| crystal | symmetry | case | measured | functional | remark | result |
|---|---|---|---|---|---|---|
| TaSn | I4/mmm | - | - | rev-vdW-DF2 | - | V/N 23.3 Å³ per atom |
| Li2Be2PSb | P4mm | - | - | PBEsol | - | hole conductivity effective mass (directional harmonic mean) 0.271 m₀; shear modulus (VRH average) 26.64 GPa; VRH Young's modulus 68.48 GPa; elastic modulus C11 145.7 GPa; elastic modulus C12 5.81 GPa |
| NaLiAgP | F-43m | - | - | PBEsol | - | V/N 15.9 Å³ per atom |
| ordered FrInI1.5Br0.5 | Pm | - | - | PBEsol | doubtful | hole conductivity effective mass (directional harmonic mean) 0.961 m₀ |
| TaNi2Si3 | P-4m2 | - | - | SevenNet-l3i5 (machine-learned potential) | - | shear modulus (VRH average) 42.79 GPa; VRH Young's modulus 119.2 GPa; elastic modulus C11 247.8 GPa; elastic modulus C12 166.8 GPa; elastic modulus C13 150.0 GPa; elastic modulus C33 233.4 GPa |
| HfSn2GeO8 | Cmm2 | - | - | PBEsol | - | V/N 11.6 Å³ per atom |
| VNi | P2_1/m | - | - | HSE12s | - | frequency of the lowest Γ-point optical mode (negative values denote imaginary frequencies) 99.59 cm-1 |
| LuTiNO2 | I212121 | - | - | r2SCAN | - | theoretical E_gap 1.69 eV |
| In5GaP5As | P3m1 | +1% isotropic strain within the (11-20) plane | - | PET-OMat-S (machine-learned potential) | - | E_strained − E_unstrained 1.971 meV/atom; mean in-plane stress σ_∥ (positive = tensile) 1.189 GPa |
| WCuAl | Imma | - | - | optB88-vdW | - | DOS within ~0.2 eV of E_F 0.326 states/eV per atom |
| Cs2CdSnCl6 | Fm-3m | - | - | BEEF-vdW | - | Poisson's ratio (Voigt–Reuss–Hill average) 0.300; aggregate compressional wave velocity V_P 3.409 km/s; transverse wave speed c_T in a polycrystalline solid 1.823 km/s; Debye temperature from elastic constants 187.4 K |
| Fe2Co | Fd-3m | same cell size and shape as Fe2Pd | - | PBEsol | - | DOS within ~0.2 eV of E_F 1.423 states/eV per atom; spin polarisation near the Fermi level -54.96 %; maximum atom-resolved spin moment 2.117 Bohr magnetons |
| Ba2SrSc | F-43m | - | - | PBEsol | - | elastic modulus C44 15.92 GPa; intraband plasma frequency ω_p (isotropic average) 2.373 eV; orientation-averaged ρλ product 23.02 10⁻¹⁶ Ω m²; Poisson's ratio (Voigt–Reuss–Hill average) 0.228; aggregate compressional wave velocity V_P 2.715 km/s; transverse wave speed c_T in a polycrystalline solid 1.611 km/s |
| ordered Ba0.25Sr0.75ClI | I4mm | - | - | r2SCAN+SOC | - | theoretical E_gap 3.36 eV |
| strontium zincate | R-3m | - | - | r2SCAN+D4 | doubtful: it includes the strain energy of another functional's geometry | formation energy -2.22 eV per atom |
| Ta4NbVC3 | P3m1 | - | - | PBEsol | - | V/N 13.2 Å³ per atom |
| SrCuZn2Ga | Imm2 | - | - | HSE06 | - | frequency of the lowest Γ-point optical mode (negative values denote imaginary frequencies) 73.27 cm-1 |
| ScMnPb | P6_3/mmc | - | - | MS-PBEl | - | magnetization M 1.05 μB/atom |
| Cs4BeSb2 | R-3m | - | - | r2SCAN | - | formation energy -0.53 eV per atom |
| RhZnSn | F-43m | same cell size and shape as AgZnSn | - | HSE06 | - | theoretical E_gap 0.00 eV |
| WGaAl2 | I4/mmm | - | - | OFR2 | - | DOS within ~0.2 eV of E_F 0.637 states/eV per atom; Fermi velocity averaged over the Fermi surface 3.813 10⁵ m/s |
| PdNi2AgSn2 | Cmmm | - | - | HSE12s | - | DOS within ~0.4 eV of E_F 0.306 states/eV per atom |
| HfNb3CN3 | P3m1 | - | - | r2SCAN-L | doubtful: it includes the strain energy of another functional's geometry | formation energy -1.25 eV per atom |
| In4B2As3Sb3 | P3m1 | - | - | optB86b-vdW | doubtful: it includes the strain energy of another functional's geometry | formation energy 0.35 eV per atom |
| CaO2 | Immm | - | CaO2 (I4/mmm): density 3.23 g/cm³ | r2SCAN | - | length of lattice vector a 4.008 Å; lattice parameter b 4.185 Å; cell length c 4.581 Å; density ρ 3.115 g/cm^3; ⟨d_NN⟩ 1.805 Å; minimum pair distance r_min around Ca sites 2.410 Å |
| ordered K0.5Rb1.5GeAs2 | Cm | - | - | AM05 | doubtful: it includes the strain energy of another functional's geometry | formation energy -0.45 eV per atom |
| Na5CuSbAs | R3m | - | - | PBEsol | - | theoretical minimum direct band gap 0.605 eV |
| tetragonal silicon(IV) sulfide | I-42d | -1.6% isotropic strain within the (001) plane | unstrained SiS2 (I-42d): volume 21.34 Å³/atom (diffraction) | PET-OMat-S (machine-learned potential) | - | V/N 22.9 Å³ per atom |
| TiPtSi | Pnma | - | - | PET-OMAD-S (machine-learned potential) | - | shear modulus (VRH average) 89.66 GPa; VRH Young's modulus 231.9 GPa; Poisson's ratio (Voigt–Reuss–Hill average) 0.293; aggregate compressional wave velocity V_P 5.450 km/s; transverse wave speed c_T in a polycrystalline solid 2.947 km/s; Debye temperature from elastic constants 401.3 K |
| TmBi2O4Br | P4/mmm | -1.5% isotropic strain within the (001) plane | - | HSE06 | - | theoretical E_gap 0.00 eV |
| RbLiWO4 | I-4 | - | - | r2SCAN+D3(BJ)-ATM | without LO-TO splitting | maximum zone-center phonon frequency (no LO-TO splitting) 964 cm-1 |
| KZnHgGaSe4 | I-4 | - | - | PBEsol | - | theoretical E_gap 0.32 eV |